Computed values

At the LDA level, Al1 Co1 Ir1 Sc1 in #216 shows a cell volume per atom of 13.5 Å3/atom.
Experiment gives CsH (Fm-3m) a volume of 32.40 Å³/atom (diffraction). At the PBEsol level, B2 CsH shows a cell volume per atom of 25.8 Å3/atom.
According to r2SCAN, Co1 Nb1 Pd1 in #44 has a cell volume per atom of 14.4 Å3/atom.
As measured, Ge1 O2 (P42/mnm) has a volume of 9.26 Å³/atom (diffraction). At the PBEsol level, Ge1 O2 in #70 shows a cell volume per atom of 10.5 Å3/atom.
In experiments on CdI2 (R-3m), the volume is 35.47 Å³/atom (diffraction). At the HSE06+D3(BJ) level, 6H-CdI2 in #156 shows a cell volume per atom of 34.1 Å3/atom.
At the HSE06 level, Al2NP in P3m1 (at 4.5 GPa) shows a cell volume per atom of 14.4 Å3/atom.
According to LDA, ordered GaAs0.25P0.25Sb0.5 in #82 has a cell volume per atom of 24.1 Å3/atom.
At the PET-OMat-S (machine-learned potential) level, NaLiBe2As2 in P-3m1 shows a cell volume per atom of 17.3 Å3/atom.
At the r2SCAN+D3(BJ) level, Ag1 Au3 in #139 shows a cell volume per atom of 17.1 Å3/atom.
In the lab, unstrained KNbO3 (Amm2) shows a volume of 12.94 Å³/atom (diffraction). At the MACE-MPA-0 (machine-learned potential) level, orthorhombic perovskite KNbO3 ((001) in-plane biaxial strain of +2.4%) shows a cell volume per atom of 14.2 Å3/atom.
According to PBEsol, Mg1 Pd1 Si2 Y1 in #22 has a cell volume per atom of 17.4 Å3/atom.
At the HSE06 level, Ag1 Hf3 in #123 shows a cell volume per atom of 21.3 Å3/atom.
At the PBEsol level, Nb3C2As in P63/mmc shows a cell volume per atom of 13.0 Å3/atom.
According to r2SCAN, B2 Ca1 Co2 N1 in #139 (remark: doubtful) has a cell volume per atom of 10.3 Å3/atom.
As measured, unstrained CdSe (P63mc) has a volume of 28.05 Å³/atom (diffraction). According to SOGGA, wurtzite CdSe in #186 ([11-20] axis strained uniaxially by -2.25%) has a cell volume per atom of 27.8 Å3/atom.
At the TM level, Sb2 Sc3 Se1 in #164 shows a cell volume per atom of 23.1 Å3/atom.
At the PBEsol level, C4 Hf1 Mo1 Si2 in #156 ((0001) in-plane biaxial strain of +1%) shows a cell volume per atom of 12.4 Å3/atom.
At the LDA level, MgTl2Se4 in R-3m shows a cell volume per atom of 27.7 Å3/atom.
At the optPBE-vdW level, C1 Ti2 in #162 shows a cell volume per atom of 13.2 Å3/atom.
At the r2SCAN level, RbBrCl2 in P63/mmc shows a cell volume per atom of 45.2 Å3/atom.
At the PET-OMat-S (machine-learned potential) level, Cu2 Ni1 W1 in #47 shows a cell volume per atom of 12.7 Å3/atom.
At the LDA level, C2 P1 Ti3 in #194 shows a cell volume per atom of 11.2 Å3/atom.
At the HSE06 level, C1 N1 Zr4 in #65 shows a cell volume per atom of 16.4 Å3/atom.
At the HSE06 level, L21 TaNi2Al ((001) in-plane biaxial strain of +1%) shows a cell volume per atom of 13.1 Å3/atom.
According to HSE06, In3AlO6 in P-6m2 has a cell volume per atom of 12.2 Å3/atom.
According to r2SCAN+rVV10, Au1 Ni2 W1 in #123 has a cell volume per atom of 13.4 Å3/atom.
At the r2SCAN level, Cd1 Cs1 F6 Sc1 in #149 shows a cell volume per atom of 20.4 Å3/atom.
According to MS1, B1 Ba1 Ca1 F1 O3 in #174 has a cell volume per atom of 15.2 Å3/atom.
At the PET-MAD-S 1.6 (machine-learned potential) level, Au3 F2 H4 Na3 in #8 shows a cell volume per atom of 14.9 Å3/atom.
According to rMS-RPBEl, Ag1 Mg1 Pt1 Zn1 in #216 has a cell volume per atom of 15.7 Å3/atom.
According to PET-OMat-S (machine-learned potential), ordered EuFe2As0.5P1.5 in #38 has a cell volume per atom of 15.8 Å3/atom.
According to HSEsol, As1 Cl4 F1 Fr2 O1 in #107 ([001] axis strained uniaxially by -0.8%) has a cell volume per atom of 28.1 Å3/atom.